DFT results

| crystal | symmetry | case | measured | method | remark | result |
|---|---|---|---|---|---|---|
| PbOs₂O₆ | Cmmm | - | - | DFT-r2SCAN | - | volume 13.5 Å³/atom |
| U₃P₂Se | C2/m | - | - | DFT-r2SCAN | - | volume 23.8 Å³/atom |
| Fe₃F₈ | Cmmm | - | - | r2SCAN+U | - | formation energy -2.54 eV/atom |
| ordered Hg₀.₈Cd₀.₂O | P1 | - | - | HSE06+D3 | - | calculated band gap 2.41 eV |
| KLaO₂ | R3̄m | - | - | r2SCAN+rVV10 | - | net magnetic moment 0.00 μB/atom |
| Li₄TeO₅ | I4/m | - | - | DFT-r2SCAN | - | net magnetic moment 0.00 μB/atom |
| NaAgSe | P6₃mc | - | - | DFT-r2SCAN | - | net magnetic moment 0.00 μB/atom |
| Zn₂GeTe₄ | I4̄2m | - | - | r2SCAN+rVV10 | - | volume 30.2 Å³/atom |
| Ti5Se4 | I4/m | - | - | DFT-r2SCAN | - | bulk modulus 90 GPa |
| Tl₂Cu₃O₄ | Cmmm | - | - | r2SCAN+rVV10 | - | largest atomic moment 0.52 μB; magnetisation 0.00 T; size of the spin polarisation at Fermi level 0.0 %; lead of parallel spins over the best other order -51.2 meV per magnetic atom |
| BeAlMoO₄ | Pnma | - | - | r2SCAN+U | - | shear modulus 119.7 GPa; Young's modulus 304 GPa |
| HfVF₆ | Fm3̄m | - | - | DFT-PBE | - | density 4.15 g/cm³; energy above competing phases -21 meV/atom; cohesive energy 5.65 eV/atom |
| V2N3 | P-3m1 | - | - | DFT-r2SCAN | the magnetic order is undecided | largest atomic moment 0.51 μB; magnetisation 0.22 T; size of the spin polarisation at Fermi level 100 %; lead of parallel spins over the best other order 1 meV per magnetic atom |
| CsPdF3 | Pm-3m | - | - | DFT-PBE | - | volume 17.3 Å³/atom |
| TlCu₂VS₄ | P4̄2m | - | - | DFT-r2SCAN | - | formation energy -0.71 eV/atom |
| TaCrGe | P4/nmm | - | - | DFT-r2SCAN | - | shear modulus 79 GPa; Young's modulus 205 GPa |
| MnCrSe2 | C2/m | - | - | DFT-r2SCAN | - | density 5.55 g/cm³; energy above competing phases 56 meV/atom; cohesive energy 3.73 eV/atom |
| SrWO4 | P6222 | - | - | DFT-HSE06 | - | calculated band gap 6.25 eV |
| MnBr | P21/m | - | - | r2SCAN+U+rVV10 | - | net magnetic moment 0.00 μB/atom |
| NiMnO(PO₄) | C2/c | - | - | r2SCAN+U | - | density 4.27 g/cm³ |
| CaAuIn | P-62m | - | - | DFT-r2SCAN | - | density 8.20 g/cm³; energy above competing phases 12 meV/atom; cohesive energy 3.39 eV/atom; states at Fermi level 0.54 per eV per atom |
| AgAlSnS₄ | Imma | - | - | DFT-HSE06 | - | calculated band gap 1.41 eV |
| MgZnTi2O6 | P-1 | - | - | DFT-r2SCAN | - | net magnetic moment 0.00 μB/atom |
| LaMnO(BO₃) | Pnma | double counting: following, kelvin: 600 | - | PBEsol+DMFT at 600 K, paramagnetic | - | gap of the paramagnet by DMFT 3.7 eV; paramagnet's largest lasting local moment along one axis by DMFT 4.8 μB; largest instantaneous local moment along one axis by DMFT 4.85 μB |
| IrSeI | C2/m | - | - | DFT-HSE06 | - | calculated least direct gap 1.64 eV |
| TlFeSe₂ | C2/m | - | volume 25.75 Å³/atom (diffraction) | DFT-PBE | - | volume 27.4 Å³/atom |
| RbAgTe | P4/nmm | - | - | DFT-PBE | - | density 5.25 g/cm³; energy above competing phases 56 meV/atom; cohesive energy 2.51 eV/atom |
| Rb2FeI2Br2 | P21212 | - | - | r2SCAN+U | - | calculated band gap 2.78 eV |
| CrPt₄AuZn₄ | P4mm | - | - | DFT-PBE | - | formation energy -0.43 eV/atom |
| La3Rh10Ge5 | P-62m | no spin | - | DFT-r2SCAN | - | calculated band gap 0.00 eV |
| FeVO(PO₄) | P1̄ | - | - | r2SCAN+U | - | largest atomic moment 3.50 μB; magnetisation 0.00 T; lead of parallel spins over the best other order -7 meV per magnetic atom |
| ZnMn₃O₄ | P6₃mc | - | - | r2SCAN+U | - | volume 12.9 Å³/atom |